EuGe2-type CaSi2 (P-3m1): calculated and measured properties

Lattice constant a
- calculated, r2SCAN meta-GGA: 3.88 Å
- calculated, DFT (PBEsol): 3.87 Å
- calculated, DFT (PBE): 3.891 Å
- measured: 3.85 Å (diffraction)

Volume
- calculated, r2SCAN+rVV10: 21.22 Å³/atom
- calculated, TPSS: 21.46 Å³/atom
- calculated, r2SCAN meta-GGA: 21.41 Å³/atom
- calculated, PET-MAD-S 1.6 (machine-learned potential): 21.31 Å³/atom
- calculated, rev-vdW-DF2: 21.18 Å³/atom
- calculated, revPBE: 21.94 Å³/atom
- calculated, SevenNet-0 (machine-learned potential): 21.72 Å³/atom
- calculated, r2SCAN-L: 21.21 Å³/atom
- calculated, vdW-DF: 22.49 Å³/atom
- calculated, DFT (PBEsol): 20.85 Å³/atom
- calculated, DFT (PBE): 21.57 Å³/atom
- calculated, DFT-LDA: 20.15 Å³/atom
- calculated, vdW-DF-C09: 21.16 Å³/atom
- calculated, WC: 21.06 Å³/atom
- measured: 22.25 Å³/atom (diffraction)

Lattice constant c
- calculated, DFT (PBEsol): 4.827 Å
- calculated, DFT (PBE): 4.933 Å
- calculated, r2SCAN meta-GGA: 4.934 Å
- measured: 5.2 Å (diffraction)